KGaO₂ [P6₃/mmc] by MACE-MPA-0 (machine-learned potential) => volume per atom 12.6 Å³ per atom; vs expt.: KGaO2 (Pbca): volume = 15.07 Å³/atom (diffraction)